DFT results

With LDA (VWN), we obtain for antifluorite Na2O a calculated minimum direct energy gap of 1.916 eV.
In experiments on GaAs (F-43m), the Poisson's ratio is 0.24, the Knoop hardness is 7.5 GPa, the longitudinal speed of sound is 5150 m/s, the transverse speed of sound is 3.35 km/s (single crystal, 300 K, piezoelectrically active shear mode) and the Debye temperature is 344 K (cubic). With GGA-PBEsol, we obtain for zinc-blende GaAs (F-43m) an isotropic Poisson ratio (VRH) of 0.245, a Vickers hardness predicted by an empirical model of 6.487 GPa, a longitudinal wave speed c_L in a polycrystal of 4.904 km s⁻¹, an isotropic aggregate V_S of 2.850 km s⁻¹ and a θ_D^el of 332.5 K.